Relaxed structures from a DFT study of Ag on Ga's site in GaAs (F-43m)

They can include metastable forms and reference structures, such as a clean host or a free molecule. Learned potentials proposed many of the starting structures, and made any amorphous part.

A periodic cell (AgAs27Ga26, charge -2), relaxed in r2SCAN:
54
Lattice="-8.502 0 8.502 0 8.502 8.502 -8.502 8.502 0" pbc="T T T"
As -4.249 4.259 4.249
As -7.091 7.088 4.234
As -9.926 9.923 4.237
Ga -5.675 5.684 5.673
Ga -8.505 8.505 5.654
Ga -11.328 11.343 5.676
As -7.08 4.237 7.083
As -9.92 7.078 7.082
As -4.234 7.085 7.093
As -12.765 9.922 7.079
As -7.082 9.921 7.083
As -9.915 12.778 7.089
Ag -8.502 0.026 8.504
Ga -8.503 5.65 8.502
Ga -11.348 8.504 8.498
Ga -5.655 8.505 8.505
Ga -14.179 11.324 8.548
Ga -8.503 11.351 8.502
Ga -11.323 14.184 8.559
As -9.923 4.235 9.925
As -12.77 7.089 9.912
As -7.082 7.079 9.921
As -15.561 9.948 9.944
As -9.921 9.921 9.922
As -4.236 9.922 9.928
As -12.755 12.747 9.914
As -7.087 12.778 9.915
As -9.943 15.574 9.945
Ga -11.329 5.688 11.328
Ga -8.5 8.503 11.348
Ga -14.186 8.551 11.32
Ga -16.956 11.324 11.327
Ga -5.679 11.341 11.327
Ga -14.166 14.151 11.34
Ga -8.556 14.185 11.321
Ga -11.332 16.952 11.333
Ga -11.349 11.339 11.352
As -9.912 7.088 12.773
As -12.751 9.899 12.755
As -7.078 9.919 12.768
As -15.592 12.748 12.752
As -9.907 12.746 12.756
As -12.752 15.575 12.754
Ga -11.321 8.55 14.188
Ga -14.154 11.339 14.156
Ga -8.548 11.321 14.181
Ga -11.338 14.148 14.165
Ga -16.949 14.185 14.184
Ga -14.172 16.953 14.173
As -9.94 9.943 15.565
As -12.748 12.747 15.597
As -15.562 15.576 15.562
Ga -14.184 14.186 16.947
Ga -11.325 11.321 16.957

A periodic cell (AgAs27Ga26), relaxed in r2SCAN:
54
Lattice="-8.502 0 8.502 0 8.502 8.502 -8.502 8.502 0" pbc="T T T"
Ga -2.805 0.024 2.791
Ga -2.846 5.666 2.82
As -4.26 4.235 4.244
As -7.084 7.077 4.238
As -9.904 9.915 4.232
Ga -0.02 5.642 5.638
Ga -2.853 2.813 5.652
Ga -11.346 5.688 5.662
Ga -5.678 5.666 5.664
Ga -8.5 8.496 5.655
As -7.098 4.235 7.08
As -9.923 7.089 7.083
As -4.248 7.077 7.067
As -12.778 9.911 7.099
As -7.084 9.915 7.072
As -9.936 12.719 7.068
Ga -5.696 2.843 8.537
Ga -2.853 5.648 8.484
Ga -8.511 5.663 8.494
Ga -11.355 8.495 8.505
Ga -5.667 8.495 8.483
Ga -8.511 11.327 8.495
Ga -5.67 14.152 8.499
Ag -8.507 16.971 8.494
As -9.925 4.236 9.908
As -12.775 7.077 9.919
As -7.098 7.09 9.905
As -15.583 9.912 9.936
As -9.936 9.915 9.918
As -4.245 9.913 9.89
As -12.771 12.749 9.922
As -7.087 12.723 9.92
As -9.943 15.468 9.936
Ga -8.466 2.848 11.315
Ga -5.679 5.687 11.323
Ga -14.187 8.548 11.325
Ga -8.523 8.494 11.335
Ga -11.356 11.34 11.341
Ga -5.669 11.318 11.334
Ga -8.504 14.148 11.348
As -12.759 9.904 12.747
As -15.58 12.75 12.735
As -12.763 15.599 12.744
As -9.94 7.074 12.75
As -7.117 9.916 12.754
As -9.94 12.752 12.757
Ga -11.335 8.547 14.167
Ga -5.718 8.526 14.194
Ga -14.164 11.34 14.153
Ga -8.559 11.346 14.176
As -9.938 9.91 15.56
As -12.749 12.752 15.571
As -15.584 15.466 15.551
Ga -11.326 11.342 16.95

A periodic cell (AgAs27Ga26, atomic moments summing to 1.2 μB), relaxed in r2SCAN:
54
Lattice="-8.502 0 8.502 0 8.502 8.502 -8.502 8.502 0" pbc="T T T"
Ga -2.849 0.028 2.848
Ga -5.672 2.847 2.829
Ga -8.502 5.676 2.85
As -4.252 4.253 4.251
As -7.078 7.087 4.261
As -9.916 9.923 4.262
Ga -5.657 0.029 5.651
Ga -2.832 2.851 5.67
Ga -11.33 5.667 5.674
Ga -5.675 5.661 5.674
Ga -8.499 8.503 5.672
As -7.093 4.23 7.084
As -9.915 7.083 7.09
As -4.259 7.09 7.077
As -12.744 9.922 7.087
As -7.086 9.925 7.088
As -9.916 12.767 7.087
Ag -8.495 0.015 8.51
Ga -14.157 5.677 8.504
Ga -8.503 5.656 8.501
Ga -2.842 5.686 8.494
Ga -11.333 8.503 8.504
Ga -5.671 8.503 8.5
Ga -14.175 11.327 8.508
Ga -8.501 11.349 8.502
As -9.917 4.23 9.912
As -12.743 7.087 9.926
As -7.091 7.083 9.913
As -9.917 9.926 9.917
As -4.257 9.924 9.914
As -12.755 12.75 9.923
As -7.086 12.767 9.919
As -15.519 9.918 9.991
As -9.968 15.543 9.985
Ga -11.329 5.661 11.33
Ga -5.676 5.67 11.327
Ga -8.504 8.503 11.332
Ga -16.994 11.328 11.334
Ga -11.335 11.341 11.337
Ga -14.144 8.515 11.363
As -9.926 7.09 12.745
As -7.091 9.925 12.745
As -12.75 9.93 12.756
As -15.582 12.751 12.752
As -9.922 12.75 12.756
As -12.753 15.572 12.753
Ga -8.506 5.685 14.159
Ga -11.351 8.525 14.154
Ga -14.168 11.341 14.171
Ga -8.533 11.322 14.173
As -9.967 9.91 15.534
As -15.524 15.544 15.535
As -12.748 12.749 15.585
Ga -11.33 11.321 16.977

A periodic cell (AgAs27Ga26, charge -1, atomic moments summing to 0.6 μB), relaxed in r2SCAN:
54
Lattice="-8.502 0 8.502 0 8.502 8.502 -8.502 8.502 0" pbc="T T T"
Ag -8.498 8.501 0.004
Ga -2.811 0.004 2.813
Ga -5.666 2.832 2.834
As -7.08 7.09 4.239
As -9.908 9.927 4.241
As -4.252 4.256 4.25
Ga -5.691 0.003 5.689
Ga -2.839 2.832 5.664
Ga -11.335 5.671 5.669
Ga -5.675 5.679 5.673
Ga -8.498 8.502 5.658
As -7.084 4.242 7.086
As -9.916 7.091 7.089
As -4.238 7.089 7.08
As -12.765 9.925 7.096
As -7.081 9.921 7.082
As -9.923 12.749 7.08
Ga -8.501 5.661 8.502
Ga -11.347 8.502 8.506
Ga -5.658 8.501 8.498
Ga -14.183 11.342 8.548
Ga -8.503 11.341 8.501
Ga -11.341 14.165 8.514
As -9.918 4.243 9.919
As -12.767 7.09 9.923
As -7.086 7.09 9.918
As -15.565 9.941 9.946
As -9.922 9.921 9.922
As -4.239 9.924 9.909
As -12.756 12.755 9.925
As -7.081 12.751 9.922
As -9.941 15.511 9.945
Ga -11.333 5.679 11.328
Ga -5.666 5.674 11.336
Ga -8.506 8.502 11.346
Ga -14.18 8.555 11.327
Ga -16.958 11.344 11.326
Ga -11.345 11.339 11.349
Ga -8.517 14.163 11.344
As -15.579 12.755 12.75
As -9.924 7.087 12.764
As -12.75 9.909 12.756
As -7.094 9.926 12.763
As -9.92 12.753 12.761
As -12.751 15.595 12.755
Ga -11.323 8.554 14.181
Ga -14.156 11.34 14.16
Ga -8.547 11.338 14.184
Ga -16.991 14.163 14.161
As -9.935 9.934 15.566
As -12.745 12.754 15.586
As -15.566 15.511 15.561
Ga -11.32 11.337 16.959
Ga -14.166 14.165 16.989

A periodic cell (AgAs27Ga26, charge +2), relaxed in r2SCAN:
54
Lattice="-8.502 0 8.502 0 8.502 8.502 -8.502 8.502 0" pbc="T T T"
Ga -5.687 2.868 2.822
Ga -2.834 5.642 2.826
Ga -8.521 11.317 2.84
Ga -2.884 0.067 2.868
Ga -8.494 5.7 2.852
Ga -5.619 8.482 2.891
As -4.261 4.242 4.25
As -7.082 7.078 4.28
As -9.926 9.915 4.281
Ga -5.644 0.066 5.625
Ga -2.882 8.495 5.626
Ga -2.837 2.87 5.674
Ga -5.685 5.643 5.675
Ga -11.334 5.671 5.679
Ga -8.507 8.503 5.684
Ga -5.687 11.34 5.68
As -7.11 4.21 7.088
As -9.919 7.071 7.091
As -4.289 7.082 7.071
As -12.734 9.914 7.086
As -7.102 9.924 7.092
As -9.921 12.778 7.09
Ag -8.5 0.033 8.511
Ga -5.678 2.815 8.481
Ga -14.161 5.701 8.523
Ga -8.513 5.651 8.499
Ga -2.854 5.712 8.472
Ga -11.329 8.501 8.503
Ga -5.695 8.503 8.496
Ga -2.843 11.313 8.501
Ga -8.512 11.363 8.5
As -9.917 4.209 9.909
As -12.73 7.078 9.93
As -7.107 7.073 9.905
As -9.922 9.924 9.907
As -4.287 9.917 9.911
As -12.764 12.741 9.926
As -7.1 12.777 9.911
As -15.493 9.872 10.025
As -9.992 15.571 9.999
Ga -5.694 5.677 11.316
Ga -8.516 8.504 11.315
Ga -11.333 11.342 11.322
As -9.938 7.082 12.723
As -7.099 9.918 12.723
As -12.755 9.94 12.757
As -15.584 12.743 12.754
As -9.936 12.742 12.75
As -12.762 15.549 12.751
Ga -8.533 5.709 14.154
Ga -8.521 11.314 14.162
As -10.003 9.867 15.507
As -15.517 15.568 15.52
As -12.757 12.737 15.579

A periodic cell (AgAs27Ga26, charge +1, atomic moments summing to 0.6 μB), relaxed in r2SCAN:
54
Lattice="-8.502 0 8.502 0 8.502 8.502 -8.502 8.502 0" pbc="T T T"
Ga -5.66 5.665 0.005
Ga -2.85 0.039 2.828
Ga -8.5 5.662 2.849
Ga -2.841 5.656 2.823
As -4.26 4.235 4.243
As -7.085 7.074 4.254
As -9.921 9.91 4.253
Ga -5.679 0.04 5.651
Ga -2.844 2.841 5.66
Ga -11.339 5.674 5.668
Ga -5.679 5.656 5.664
Ga -8.505 8.496 5.664
Ga -5.676 11.336 5.661
As -7.104 4.224 7.077
As -9.923 7.078 7.083
As -4.268 7.079 7.067
As -12.754 9.908 7.083
As -7.094 9.915 7.077
As -9.926 12.746 7.078
Ga -5.685 2.826 8.493
Ga -8.513 5.657 8.492
Ga -2.855 5.676 8.475
Ga -11.343 8.496 8.5
Ga -5.681 8.497 8.488
Ga -8.51 11.339 8.495
Ag -8.506 16.985 8.5
As -9.926 4.224 9.904
As -12.754 7.074 9.92
As -7.103 7.079 9.902
As -9.929 9.915 9.909
As -4.266 9.912 9.898
As -12.771 12.738 9.919
As -7.093 12.745 9.912
As -15.54 9.897 9.973
As -9.972 15.508 9.976
Ga -8.506 2.829 11.325
Ga -5.688 5.677 11.316
Ga -8.518 8.497 11.322
Ga -11.345 11.337 11.328
Ga -5.678 11.34 11.326
Ga -14.157 8.512 11.353
As -9.938 7.078 12.735
As -12.76 9.919 12.746
As -7.108 9.914 12.736
As -15.585 12.739 12.739
As -12.763 15.567 12.745
As -9.938 12.739 12.752
Ga -8.527 5.673 14.144
Ga -11.358 8.525 14.147
Ga -8.541 11.327 14.167
As -9.966 9.891 15.535
As -15.537 15.509 15.53
As -12.752 12.738 15.57
Ga -11.336 11.325 16.973

A periodic cell (AgAs64Ga63, atomic moments summing to 1.3 μB), relaxed in r2SCAN:
128
Lattice="-11.336 0 11.336 0 11.336 11.336 -11.336 11.336 0" pbc="T T T"
Ga -2.842 0.011 2.84
Ga -8.504 5.674 2.832
Ga -11.338 8.512 2.845
As -4.251 4.25 4.249
As -7.085 7.086 4.252
As -9.908 9.921 4.258
As -12.749 12.754 4.254
Ga -5.67 0.015 5.667
Ga -2.832 2.839 5.668
Ga -11.34 5.668 5.671
Ga -5.669 5.669 5.667
Ga -14.169 8.504 5.671
Ga -8.502 8.5 5.674
Ga -11.332 11.334 5.668
As -7.087 4.25 7.085
As -9.92 7.078 7.088
As -4.252 7.087 7.084
As -12.751 9.919 7.087
As -7.083 9.92 7.083
As -15.586 12.755 7.087
As -9.918 12.756 7.086
As -12.752 15.593 7.085
Ga -8.498 0.011 8.493
Ga -5.669 2.838 8.504
Ga -8.513 5.654 8.51
Ga -2.833 5.677 8.503
Ga -17.001 8.505 8.504
Ga -11.336 8.497 8.503
Ga -5.672 8.503 8.502
Ga -14.169 11.336 8.504
Ga -8.5 11.336 8.5
Ga -11.334 14.175 8.501
As -9.93 4.225 9.922
As -12.752 7.08 9.92
As -7.09 7.08 9.918
As -15.585 9.919 9.921
As -9.92 9.919 9.918
As -4.254 9.927 9.907
As -18.42 12.754 9.923
As -12.753 12.757 9.919
As -7.086 12.756 9.917
As -15.587 15.593 9.92
As -9.919 15.596 9.919
As -12.752 18.434 9.919
Ag -11.336 0.034 11.337
Ga -17.001 5.668 11.333
Ga -11.337 5.654 11.334
Ga -5.671 5.67 11.333
Ga -19.831 8.514 11.335
Ga -14.169 8.497 11.336
Ga -8.506 8.499 11.334
Ga -2.836 8.523 11.334
Ga -17.005 11.334 11.34
Ga -11.337 11.337 11.335
Ga -5.668 11.335 11.332
Ga -14.171 14.175 11.337
Ga -8.502 14.175 11.334
Ga -11.335 17.018 11.337
Ga -19.846 14.155 11.355
As -12.749 4.225 12.743
As -9.923 7.08 12.749
As -7.09 9.92 12.748
As -4.251 12.755 12.745
As -15.584 7.078 12.752
As -18.415 9.922 12.764
As -12.754 9.919 12.752
As -21.19 12.747 12.822
As -15.587 12.756 12.754
As -9.921 12.758 12.751
As -18.417 15.59 12.757
As -12.754 15.596 12.753
As -7.084 15.593 12.751
As -15.594 18.423 12.752
As -9.918 18.433 12.755
As -12.79 21.221 12.805
Ga -14.161 5.654 14.159
Ga -8.505 5.668 14.167
Ga -16.998 8.5 14.17
Ga -11.338 8.498 14.166
Ga -5.674 8.507 14.165
Ga -14.172 11.336 14.171
Ga -8.506 11.336 14.166
Ga -19.806 11.355 14.203
Ga -22.651 14.157 14.166
Ga -17.003 14.171 14.173
Ga -11.338 14.176 14.17
Ga -5.668 14.173 14.164
Ga -14.17 17.014 14.169
As -12.754 7.08 15.582
As -15.589 9.919 15.588
As -9.924 9.92 15.582
As -18.396 12.76 15.612
As -12.755 12.757 15.585
As -7.088 12.755 15.583
As -21.251 15.591 15.593
As -15.587 15.594 15.585
As -9.921 15.593 15.587
As -18.424 18.422 15.584
As -12.754 18.417 15.597
As -15.596 21.251 15.594
Ga -11.337 5.67 17.001
Ga -14.169 8.502 16.999
Ga -8.506 8.507 16.998
Ga -17.003 11.339 17.005
Ga -11.34 11.335 17.003
Ga -19.834 14.172 17.005
Ga -14.175 14.173 17.003
Ga -8.507 14.173 17.003
Ga -17.006 17.009 17.002
As -12.765 9.926 18.417
As -15.613 12.761 18.395
As -9.927 12.756 18.419
As -18.422 15.594 18.422
As -12.759 15.594 18.411
As -21.255 18.421 18.413
As -15.587 18.421 18.422
As -18.414 21.252 18.412
Ga -11.336 8.521 19.832
Ga -14.199 11.368 19.808
Ga -17.005 14.172 19.834
Ga -11.373 14.157 19.836
Ga -19.839 17.014 19.838
Ga -14.171 17.001 19.837
As -12.809 12.749 21.194
As -15.595 15.592 21.25
As -21.207 21.222 21.215
As -18.412 18.418 21.255
Ga -14.167 14.155 22.636

A periodic cell (AgAs64Ga63, charge -1, atomic moments summing to 0.6 μB), relaxed in r2SCAN:
128
Lattice="-11.336 0 11.336 0 11.336 11.336 -11.336 11.336 0" pbc="T T T"
As -4.249 4.251 4.248
As -7.087 7.087 4.25
As -9.915 9.924 4.234
As -12.738 12.759 4.231
Ga -5.669 0.002 5.668
Ga -5.67 5.669 5.667
Ga -14.168 8.504 5.666
Ga -8.51 8.513 5.661
Ga -11.332 11.335 5.651
Ga -14.162 14.162 5.656
As -7.089 4.251 7.087
As -9.919 7.084 7.081
As -4.252 7.086 7.085
As -12.75 9.924 7.082
As -7.08 9.92 7.079
As -15.59 12.754 7.083
As -9.918 12.754 7.079
As -12.753 15.587 7.077
Ga -14.173 5.673 8.499
Ga -8.514 5.663 8.512
Ga -17.007 8.504 8.505
Ga -11.337 8.5 8.498
Ga -5.662 8.513 8.508
Ga -14.172 11.335 8.501
Ga -8.497 11.339 8.496
Ga -17.018 14.162 8.511
Ga -11.333 14.172 8.496
Ga -14.171 16.999 8.501
As -9.923 4.237 9.922
As -12.751 7.087 9.921
As -7.083 7.084 9.918
As -15.591 9.924 9.923
As -9.918 9.921 9.917
As -4.233 9.924 9.914
As -18.444 12.758 9.934
As -12.754 12.756 9.918
As -7.079 12.754 9.917
As -15.596 15.586 9.919
As -9.919 15.591 9.918
As -12.759 18.417 9.912
Ag -11.334 0.006 11.339
Ga -11.337 5.656 11.336
Ga -14.174 8.501 11.335
Ga -8.5 8.501 11.336
Ga -17.023 11.335 11.341
Ga -11.337 11.336 11.336
Ga -5.651 11.334 11.331
Ga -14.176 14.172 11.339
Ga -8.497 14.172 11.332
Ga -17.007 17.005 11.343
Ga -11.337 17.014 11.335
Ga -14.174 19.828 11.349
Ga -19.85 14.18 11.387
As -12.75 4.238 12.75
As -7.082 9.924 12.749
As -4.23 12.758 12.737
As -15.592 7.085 12.753
As -9.922 7.087 12.751
As -18.442 9.925 12.757
As -12.756 9.921 12.755
As -21.23 12.783 12.786
As -15.594 12.754 12.754
As -9.919 12.756 12.753
As -18.412 15.605 12.758
As -12.755 15.591 12.754
As -7.078 15.587 12.752
As -15.6 18.41 12.754
As -9.915 18.417 12.759
As -12.768 21.177 12.771
Ga -14.137 22.665 14.138
Ga -14.161 5.663 14.158
Ga -8.498 5.676 14.174
Ga -17.013 8.514 14.162
Ga -11.336 8.501 14.173
Ga -5.665 8.505 14.167
Ga -14.177 11.339 14.176
Ga -8.502 11.335 14.171
Ga -19.845 11.391 14.166
Ga -22.621 14.184 14.164
Ga -17.012 14.175 14.177
Ga -11.34 14.172 14.175
Ga -5.656 14.162 14.159
Ga -14.175 17.008 14.175
Ga -8.503 16.999 14.169
Ga -11.352 19.826 14.177
As -12.755 7.084 15.589
As -15.594 9.92 15.592
As -9.923 9.924 15.59
As -18.409 12.754 15.6
As -12.755 12.753 15.593
As -7.084 12.754 15.588
As -21.249 15.607 15.599
As -15.588 15.588 15.589
As -9.921 15.587 15.595
As -18.419 18.431 15.589
As -12.754 18.409 15.602
As -15.58 21.26 15.581
Ga -14.165 8.512 17.009
Ga -8.505 8.505 17.006
Ga -11.341 11.334 17.021
Ga -17.004 11.354 17.004
Ga -19.832 14.175 16.997
Ga -14.176 14.175 17.012
Ga -8.512 14.163 17.015
Ga -22.665 17.005 17.001
Ga -17.004 17.008 17.004
Ga -11.346 17.004 17.007
As -12.759 9.922 18.437
As -15.599 12.753 18.409
As -9.935 12.759 18.44
As -18.419 15.588 18.42
As -12.758 15.604 18.411
As -21.254 18.409 18.406
As -15.588 18.43 18.421
As -18.428 21.26 18.428
Ga -14.164 11.389 19.842
Ga -16.996 14.175 19.832
Ga -11.388 14.179 19.846
Ga -19.834 17.008 19.833
Ga -22.658 19.826 19.83
Ga -19.873 22.664 19.87
As -12.777 12.778 21.226
As -21.244 21.177 21.236
As -15.595 15.603 21.251
As -18.408 18.41 21.255
Ga -14.158 14.176 22.62
Ga -17.001 17.004 22.663
Ga -19.836 19.829 22.657

A periodic cell (AgAs64Ga63, charge +1, atomic moments summing to 0.6 μB), relaxed in r2SCAN:
128
Lattice="-11.336 0 11.336 0 11.336 11.336 -11.336 11.336 0" pbc="T T T"
Ga -5.666 5.669 0.002
Ga -2.831 0.026 2.83
Ga -5.667 2.838 2.829
Ga -8.5 5.67 2.836
Ga -11.33 8.506 2.849
Ga -5.663 8.499 2.837
As -4.25 4.244 4.249
As -7.083 7.08 4.252
As -9.906 9.918 4.26
As -12.743 12.753 4.256
Ga -5.67 0.022 5.667
Ga -8.506 2.838 5.667
Ga -2.833 2.84 5.669
Ga -11.335 5.669 5.67
Ga -5.669 5.667 5.667
Ga -0.007 5.671 5.665
Ga -14.166 8.511 5.672
Ga -8.498 8.498 5.675
Ga -2.836 8.501 5.663
Ga -11.328 11.334 5.671
As -7.087 4.245 7.086
As -9.92 7.077 7.088
As -4.253 7.081 7.083
As -12.75 9.919 7.088
As -7.082 9.916 7.083
As -15.585 12.75 7.088
As -9.916 12.756 7.086
As -12.752 15.587 7.085
Ga -8.51 0.027 8.502
Ga -5.669 2.839 8.503
Ga -14.171 5.673 8.501
Ga -8.509 5.66 8.506
Ga -2.836 5.672 8.5
Ga -17.002 8.512 8.507
Ga -11.334 8.501 8.503
Ga -5.671 8.502 8.5
Ga -14.167 11.337 8.505
Ga -8.5 11.337 8.499
Ga -11.335 14.175 8.502
As -9.931 4.229 9.921
As -12.752 7.083 9.92
As -7.09 7.079 9.919
As -15.584 9.919 9.922
As -9.92 9.92 9.918
As -4.254 9.925 9.905
As -18.419 12.751 9.928
As -12.753 12.756 9.919
As -7.087 12.756 9.915
As -15.588 15.587 9.919
As -9.917 15.592 9.917
As -12.753 18.422 9.917
Ag -11.336 0.018 11.337
Ga -11.337 5.664 11.334
Ga -5.671 5.671 11.328
Ga -19.83 8.51 11.343
Ga -14.169 8.501 11.338
Ga -8.506 8.502 11.332
Ga -2.836 8.52 11.325
Ga -17.002 11.334 11.344
Ga -11.337 11.339 11.335
Ga -5.671 11.335 11.328
Ga -14.171 14.175 11.337
Ga -8.502 14.175 11.334
Ga -11.335 17.013 11.337
Ga -19.847 14.164 11.351
As -12.749 4.229 12.743
As -9.923 7.083 12.749
As -7.09 9.92 12.747
As -4.25 12.754 12.738
As -15.584 7.077 12.751
As -18.415 9.919 12.765
As -12.754 9.92 12.752
As -21.198 12.744 12.816
As -15.587 12.756 12.755
As -9.921 12.757 12.751
As -18.419 15.588 12.758
As -12.755 15.592 12.754
As -7.083 15.587 12.751
As -15.596 18.419 12.754
As -9.916 18.421 12.757
As -12.782 21.204 12.802
Ga -14.165 5.66 14.163
Ga -8.505 5.674 14.166
Ga -11.339 8.502 14.165
Ga -5.674 8.513 14.162
Ga -14.173 11.337 14.171
Ga -8.507 11.338 14.164
Ga -19.81 11.358 14.201
Ga -22.654 14.167 14.167
Ga -17.004 14.173 14.172
Ga -11.338 14.176 14.17
Ga -14.169 17.015 14.168
As -12.753 7.079 15.581
As -15.589 9.916 15.588
As -9.925 9.921 15.58
As -18.397 12.757 15.611
As -12.757 12.756 15.584
As -7.088 12.75 15.582
As -21.249 15.591 15.593
As -15.589 15.594 15.585
As -9.92 15.588 15.588
As -18.424 18.425 15.583
As -12.756 18.413 15.6
As -15.59 21.25 15.588
Ga -8.51 8.513 16.997
Ga -17.003 11.339 17.005
Ga -11.344 11.336 17
Ga -19.835 14.174 17.005
Ga -14.175 14.175 17.002
Ga -17.006 17.016 17.002
As -12.767 9.924 18.415
As -15.612 12.759 18.395
As -9.934 12.756 18.418
As -18.421 15.594 18.42
As -12.762 15.597 18.409
As -21.253 18.417 18.41
As -15.588 18.425 18.421
As -18.421 21.25 18.418
Ga -11.345 8.517 19.829
Ga -14.195 11.373 19.811
Ga -17.005 14.174 19.834
Ga -11.375 14.17 19.835
Ga -19.84 17.015 19.839
As -12.799 12.745 21.201
As -15.594 15.593 21.247
As -21.212 21.205 21.219
As -18.41 18.415 21.252
Ga -14.166 14.165 22.637

A periodic cell (AgAs64Ga63, charge -2), relaxed in r2SCAN:
128
Lattice="-11.336 0 11.336 0 11.336 11.336 -11.336 11.336 0" pbc="T T T"
As -4.25 4.251 4.249
As -7.088 7.09 4.248
As -9.924 9.924 4.227
As -12.75 12.748 4.228
Ga -11.338 11.335 5.649
Ga -5.668 5.671 5.667
Ga -8.516 8.516 5.654
Ga -5.668 11.338 5.668
Ga -14.158 14.158 5.654
As -7.086 4.251 7.086
As -9.914 7.085 7.085
As -4.249 7.089 7.087
As -12.754 9.917 7.079
As -7.086 9.914 7.086
As -15.587 12.758 7.084
As -9.919 12.753 7.078
As -12.759 15.588 7.085
Ga -8.515 5.655 8.515
Ga -11.34 8.497 8.499
Ga -5.655 8.516 8.516
Ga -14.174 11.331 8.497
Ga -8.499 11.34 8.499
Ga -17.017 14.158 8.514
Ga -11.332 14.174 8.498
Ga -14.156 17.019 8.515
As -9.923 4.227 9.923
As -12.754 7.076 9.918
As -7.085 7.085 9.914
As -15.593 9.917 9.917
As -9.918 9.917 9.918
As -4.227 9.923 9.925
As -18.443 12.749 9.921
As -12.756 12.755 9.916
As -7.078 12.753 9.919
As -15.586 15.588 9.913
As -9.918 15.593 9.918
As -12.748 18.446 9.924
Ag -11.336 0.008 11.335
Ga -11.336 5.648 11.336
Ga -14.173 8.497 11.332
Ga -8.499 8.497 11.34
Ga -17.023 11.336 11.334
Ga -11.336 11.337 11.336
Ga -5.65 11.335 11.338
Ga -14.174 14.174 11.34
Ga -8.498 14.174 11.332
Ga -17.002 17.005 11.34
Ga -11.336 17.024 11.336
Ga -19.847 14.16 11.388
Ga -14.16 19.849 11.391
As -12.748 4.227 12.749
As -18.444 9.924 12.747
As -4.228 12.748 12.75
As -18.405 15.6 12.746
As -15.599 18.407 12.75
As -9.924 18.446 12.748
As -15.587 7.085 12.757
As -9.917 7.076 12.755
As -12.754 9.917 12.754
As -7.079 9.916 12.755
As -21.228 12.777 12.778
As -15.593 12.753 12.753
As -9.916 12.755 12.755
As -12.753 15.593 12.753
As -7.085 15.587 12.758
As -12.774 21.231 12.775
Ga -14.157 5.655 14.157
Ga -17.017 8.516 14.156
Ga -11.332 8.498 14.173
Ga -14.173 11.34 14.173
Ga -8.498 11.331 14.175
Ga -19.848 11.387 14.159
Ga -22.62 14.158 14.159
Ga -17.012 14.173 14.175
Ga -11.34 14.174 14.174
Ga -5.655 14.158 14.157
Ga -19.833 16.992 14.175
Ga -14.176 17.009 14.177
Ga -8.515 17.019 14.156
Ga -16.997 19.831 14.177
Ga -11.39 19.849 14.16
Ga -14.16 22.617 14.159
As -12.757 7.085 15.587
As -15.586 9.914 15.586
As -9.917 9.916 15.594
As -18.407 12.747 15.601
As -12.752 12.752 15.594
As -7.084 12.758 15.587
As -21.263 15.599 15.601
As -15.586 15.582 15.588
As -9.913 15.588 15.586
As -18.422 18.418 15.586
As -12.75 18.407 15.599
As -15.6 21.259 15.6
Ga -14.156 8.515 17.017
Ga -11.334 11.335 17.024
Ga -19.834 14.174 16.996
Ga -14.174 14.173 17.013
Ga -8.514 14.158 17.016
Ga -22.668 17.005 17.006
Ga -17.004 17 17.004
Ga -11.339 17.005 17.002
Ga -19.832 19.831 17.012
Ga -14.177 19.831 16.997
Ga -17.004 22.667 17.004
As -12.748 9.923 18.444
As -15.601 12.746 18.407
As -9.921 12.749 18.443
As -18.421 15.583 18.421
As -12.745 15.6 18.406
As -21.259 18.408 18.41
As -15.585 18.418 18.422
As -18.408 21.259 18.409
Ga -14.16 11.386 19.848
Ga -16.995 14.173 19.834
Ga -11.387 14.159 19.847
Ga -19.831 17.009 19.832
Ga -14.175 16.992 19.834
Ga -22.618 19.849 19.849
Ga -17.011 19.831 19.831
Ga -19.848 22.618 19.848
As -12.779 12.778 21.228
As -21.232 21.232 21.233
As -15.602 15.599 21.263
As -18.409 18.408 21.258
Ga -14.16 14.158 22.621
Ga -19.849 19.849 22.618
Ga -17.006 17.005 22.668
